Computed values

Calculations on bismuth incorporated on the sulfur sublattice (4-fold site) in Li₅PS₄Cl₂ (space group #38) (6.25% Bi-doped) with DFT-r2SCAN (remark: doubtful) yield a total spin magnetic moment of the cell of 1 μB.
With HSE12s, we obtain for iridium incorporated on the zinc sublattice in ZnTi₂N (space group #194) (1 in every 8 substituted) an average DOS within approximately ±0.4 eV of the Fermi level of 0.381 states/eV per atom.
With r2SCAN+SOC, we obtain for a neutral iridium vacancy defect (4-fold site) in Sn₄Ir₃RhCa₂ (space group #115) (30 atoms per supercell) an average DOS within approximately ±0.4 eV of the Fermi level of 0.484 states/eV per atom.
With r2SCAN+SOC, we obtain for Al₈Mo₃(100) (space group #12) (13.5 Å thin film) a WF of 4.08 eV.
With AM05, we obtain for cadmium incorporated on the yttrium sublattice (site 1 of 2) in hexagonal GaYO₃ (space group #185) (1 in every 6 substituted) a total spin magnetic moment of the cell of 1 μB and a largest local magnetic moment (spin contribution) of 0.113 μB.
With mTASK, we obtain for a neutral Ta-on-Pd antisite in Ta2Nb5Pd (space group I4/mmm) (32-atom cell) an average DOS within approximately ±0.4 eV of the Fermi level of 0.956 states/eV per atom.
Calculations on a neutral native nitrogen interstitial in ordered Hf₀.₅Ti₂.₅NbN₄ (space group #139) (32-site supercell, all Δμ = 0 relative to the elemental phases) with optB86b-vdW (remark: doubtful: it includes the strain energy of another functional's geometry) yield an E_form of 3.27 eV.
Calculations on AgPdZrMg(110) (space group #216) (4.6 Å thin film) with DFT-HSE06 (remark: doubtful: it includes the strain energy of another functional's geometry) yield a surface energy σ of 1.24 J/m^2.
Calculations on the (11-20) surface of BaPdNiZn (space group R3m) (6.5 Å film) with DFT-r2SCAN yield a surface energy σ of 0.94 J/m^2.
With DFT-HSE06, we obtain for copper incorporated on the germanium sublattice in GaMnGe (space group #129) (1 in every 8 substituted) (remark: doubtful) a total spin magnetic moment of the cell of 26.09 μB.
Calculations on SnCu₂Sc₂(101) (space group #127) (9.3 Å thin film) with DFT (LDA) yield a WF of 3.19 eV.
With rev-vdW-DF2, we obtain for the (010) surface of YPtAg (space group Cmcm) (9.5 Å film) a WF of 2.91 eV.
Calculations on monoclinic Ga₂S₃ with DFT-HSE06 yield a length of lattice vector a of 11.34 Å, a unit-cell edge length b of 6.498 Å, a length of lattice vector c of 7.075 Å and an angle between the a and c axes of the conventional cell of 121.2 °. Experimentally, it has a = 11.127, b = 6.412, c = 7.038 Å (monoclinic alpha'-Ga2S3, 300 K, powder XRD, on the paper's own axes).
With PET-OMat-S (machine-learned potential), we obtain for S substituting for Se (site 4 of 7) in Pb6Sn2Se7Te (space group Pm) (1 in 14) a substitutional energy of 0.12 eV.
Calculations on AlMgNO (space group #29) with DFT-r2SCAN yield a calculated maximum bandgap in the neighbourhood of the Fermi energy of 3.571 eV and a calculated E_LUMO − E_HOMO of 3.571 eV.
Calculations on Ti2FeAl3 (space group P63/mmc) with SOGGA yield an average DOS within approximately ±0.4 eV of the Fermi level of 1.094 states/eV per atom, a spin polarization near EF of 0.71 % and a largest local magnetic moment (spin contribution) of 0.159 μB.
With DFT-HSE06, we obtain for yttrium incorporated on the lanthanum sublattice in Bi₂AuLa (space group #129) (1 in every 8 substituted) an average DOS within approximately ±0.4 eV of the Fermi level of 0.304 states/eV per atom.
With B3LYP, we obtain for ordered Ga₀.₇₅Al₀.₂₅N (space group #25) a calculated maximum bandgap in the neighbourhood of the Fermi energy of 4.019 eV and a calculated E_LUMO − E_HOMO of 4.019 eV. Experimentally, Ga0.75Al0.25N (alloy, amorphous) has an optical gap of 4.1 eV (film, from transmission cutoff near 300 nm, UV-visible transmission).
With DFT (LDA), we obtain for K₂S₃(100) (space group #36) (7.2 Å thin film) (remark: doubtful: it includes the strain energy of another functional's geometry) a surface energy σ of 0.35 J/m^2.
With PET-OMAD-S (machine-learned potential), we obtain for a neutral Ti vacancy (site 4 of 5) in Ti12NiAl3 (space group P4/mmm) (32-atom cell, from the pure elements) an E_form of 1.33 eV.
Calculations on a neutral antimony-on-palladium antisite defect (site 3 of 3) in ordered LaPd₂Sb₁.₅As₀.₅ (space group #115) (30-site supercell, all Δμ = 0 relative to the elemental phases) with r2SCAN+SOC (remark: doubtful: it includes the strain energy of another functional's geometry) yield an E_form of 3.07 eV.
With DFT-HSE06, we obtain for Pt₅Rh(100) (space group #65) (5.8 Å thin film) a WF of 5.67 eV.
Calculations on ordered Mg₀.₅Cd₀.₅Te(010) (space group #12) (4.2 Å thin film) with DFT (LDA) yield a VBM depth below vacuum of 4.83 eV.
Calculations on Ba substituting for Sr (14-fold site) in Sr3Ag2 (space group R-3) (11.1% Ba) with mBEEF yield an average DOS within approximately ±0.4 eV of the Fermi level of 0.757 states/eV per atom.
Calculations on a neutral strontium vacancy defect in BiZnSrSb (space group #12) (32-site supercell, all Δμ = 0 relative to the elemental phases) with DFT-PBEsol (remark: doubtful) yield an E_form of 3.07 eV.
With PET-OMAD-S (machine-learned potential), we obtain for Pt₄HfScSi₂ (space group #38) a G_VRH of 82.96 GPa, a Young's modulus (Voigt–Reuss–Hill average) of 218.0 GPa and a VRH Poisson's ratio of 0.314.
Calculations on Au substituting for Pt (next to 11 Pt and 1 Ti) in TiPt8 (space group I4/mmm) (4.17% Au) with r2SCAN+SOC yield an average DOS within approximately ±0.4 eV of the Fermi level of 0.806 states/eV per atom.
Calculations on indium incorporated on the zinc sublattice in Sr-hardystonite (ZnSr₂Si₂O₇) (1 in every 4 substituted) with DFT-HSE06 yield a length of lattice vector a of 8.113 Å, a length of lattice vector c of 5.195 Å, an average distance from the impurity site to the 4 nearest atoms of 2.175 Å and a lattice volume change on a per-atom basis of 2.662 %.
With DFT-HSE06, we obtain for a neutral Ba vacancy (site 2 of 2) in Ba3Ti2PbO9 (space group Amm2) (30-atom cell) a calculated maximum bandgap in the neighbourhood of the Fermi energy of 0.552 eV, a calculated E_LUMO − E_HOMO of 0.000 eV, a total spin magnetic moment of the cell of 2 μB and a largest local magnetic moment (spin contribution) of 0.578 μB.
With DFT-PBEsol, we obtain for cadmium incorporated on the manganese sublattice in Heusler Co₂MnSi (space group #225) (12.5% Cd-doped) a length of lattice vector a of 5.591 Å, an average distance from the impurity site to the 8 nearest atoms of 2.501 Å and a lattice volume change on a per-atom basis of 1.659 %.
Calculations on a neutral sulfur vacancy defect in TiCu₂Li₂S₄ (space group #121) (36-site supercell, all Δμ = 0 relative to the elemental phases) with MACE-MPA-0+D3(BJ) (machine-learned potential) yield an E_form of 4.22 eV.
With DFT-PBEsol, we obtain for nitrogen incorporated on the carbon sublattice (next to 3 Nb and 2 Ta) in ordered Ta₀.₅Nb₀.₅C (space group #187) (1 in every 16 substituted) a substitutional energy of -1.39 eV.